When Al4In2N3P3 in P3m1 is calculated with HISS, the calculated smallest direct gap is 0.831 eV and the hole mass (harmonic mean over directions) is 0.425 m_e.

We ran HSE06 hybrid DFT on MgGa2SnN4 in I-42m and found that its calculated smallest direct gap is 2.414 eV.

When Br6Ca2KNa in R3 is calculated with DD-PBE0+SOC, the calculated smallest direct gap is 7.143 eV.

When BeCd3STe3 in Cm is calculated with WC, the calculated smallest direct gap is 0.997 eV.

We ran DFT (PBEsol) on Cs2ZnSnTe4 in I-42m and found that its calculated smallest direct gap is 1.227 eV.

When FH2MgRb in P4/mmm is calculated with DFT-LDA, the calculated smallest direct gap is 3.681 eV.

When As4B4InN in R3m (+2.4% (10-10) biaxial strain, out-of-plane dimension fixed) is calculated with HSE06 hybrid DFT, the calculated smallest direct gap is 0.671 eV, the energy relative to the unstrained cell is 17.37 meV/atom and the mean in-plane stress, positive in tension is 7.794 GPa.

We ran DFT (PBEsol) on Be2Se4TeZn3 in R3m (-3% (11-20) biaxial strain, out-of-plane dimension fixed) and found that its calculated smallest direct gap is 1.700 eV.

We ran DD-RSH-CAM on CdF6Pd in R-3 and found that its calculated smallest direct gap is 7.212 eV.

When BiInS3 in P21/m is calculated with r²SCAN0, the calculated smallest direct gap is 3.136 eV. Measurements on BiInS3 (Pnma) find a band gap of 1.3 eV (film, 500 nm, optical absorption).

When HgO6Ti2Zn in R3 is calculated with HSE06 hybrid DFT, the calculated smallest direct gap is 4.070 eV.

We ran TPSSh on AgF4P in P4/mmm and found that its calculated smallest direct gap is 2.429 eV.

We ran PBE0 on SnGeSi6 in Pmm2 (+4.5% shear strain between [010] and [001]) and found that its calculated smallest direct gap is 1.429 eV.

When AgBS2 in I-42d (-3% biaxial strain in the (001) plane, other dimensions held) is calculated with M06-HF, the calculated smallest direct gap is 7.729 eV.

When Ga2S4Te in C2/m is calculated with r²SCAN+D3(BJ), the calculated smallest direct gap is 1.651 eV.

We ran evGW0@r²SCAN on MgTe4Zn3 in P3m1 and found that its calculated smallest direct gap is 2.669 eV. Measurements on MgTe4Zn3 (alloy, F-43m) find a band gap of 2.4 eV (UV-vis-NIR transmittance).

We ran HSE12+SOC on Li2SiSe3 in Imm2 and found that its calculated smallest direct gap is 2.111 eV.

We ran DD-r²SCANH on Al2As2GaP in I-4m2 (uniaxial strain ε = -1% along [001]) and found that its calculated smallest direct gap is 2.259 eV.

We ran GW (G0W0 from HSE06) on monoclinic O2Zr (uniaxial strain ε = -2.4% along [010]) and found that its calculated smallest direct gap is 5.918 eV. As measured, unstrained O2Zr (monoclinic, P21/c) has a smallest direct gap of 5.3 eV (electron energy loss spectroscopy).

When Ca2PI in P-3m1 is calculated with WC, the calculated smallest direct gap is 1.439 eV.

We ran optB88-vdW on Cu2CdTiS2Se2 in C2 and found that its calculated smallest direct gap is 0.688 eV.

We ran HSE06 hybrid DFT on O2Sr in C2/c (-2.25% (001) biaxial strain, out-of-plane dimension fixed) and found that its calculated smallest direct gap is 5.570 eV.

We ran r2SCAN meta-GGA on BeTe3Zn2 in P3m1 and found that its calculated smallest direct gap is 2.289 eV.

When 1T-PtS2 (P = 1.5 GPa) is calculated with rSCAN, the calculated smallest direct gap is 0.903 eV.